(100) TiNiSi2 surface (#59), 9.6 Å film / LDA / work function: 4.8 eV
MgZn5O6 (#156), Mg_Zn⁰ center (site 5 of 5), 36-atom cell, from the pure elements / PBEsol+D3(BJ) (remark: doubtful: it includes the strain energy of another functional's geometry) / formation energy: -2.5 eV
ordered Hf0.5Zr0.5O2 (#115), Y_Hf center, 1 in 4 / PBEsol (remark: doubtful) / ΔE_sub: 2.4 eV
NaCl-type calcium selenide / HSE06@PBE / theoretical VBM–CBM gap: 3.2 eV [expt.: band gap 3.85 eV]
K2WCl6 (potassium hexachlorotungstate(IV)) (#225) / PBE / cell parameter a: 9.991 Å [expt.: a = 9.88 Å (K2PtCl6 type)]
TiPtSi (#216), Ir_Pt center, 1 in 8 / HSE06 / theoretical largest gap near E_F: 1.487 eV / theoretical E_LUMO − E_HOMO: 0.000 eV
BiScSTe2, isolated sheet / rVV10+U (remark: doubtful) / EA: 5.1 eV
MgSiO3 (magnesium metasilicate) (#12), (100) face, 5.2 Å film / PBE / ionization energy: 6.4 eV
(110) KAg3Se2 surface (#12), 12.7 Å film / SCAN / ionization energy: 5.0 eV
ordered Sb2Se0.5Te2.5, Se_Te⁰ center (site 2 of 3) in a sheet, 20-atom cell, from the pure elements / PBE / formation energy: -0.2 eV
(11-20) ordered Mg0.5Zn0.5S0.5Se0.5 surface (#160), 8.1 Å film / r2SCAN / EA: 3.3 eV
BiSb3Se6 (#8), isolated sheet, 2 layers / HSE06@PBE / theoretical VBM–CBM gap: 0.7 eV
K3Sb (P63/mmc), (0001) surface, 5.3 Å film / HSE06@PBE / EA: 1.7 eV [expt.: K3Sb (hexagonal, P63/mmc): electron affinity 1.6 eV (n-type)]
Fe2Ni (P-3m1), Pt substituting for Ni, 1 in 9 / PBEsol / cell parameter a: 3.984 Å / cell parameter along the c axis: 2.432 Å / mean dopant–neighbour distance over the 8 closest atoms: 2.497 Å / atomic volume change ΔΩ/Ω_0: 2.002 %
(11-20) Si9C surface (#160), 7.4 Å film / r2SCAN (remark: doubtful: it includes the strain energy of another functional's geometry) / surface energy per unit area: 1.2 J/m²
Fe2Co (#69) / PBEsol / net magnetic moment μ: 2.2 Bohr magnetons per atom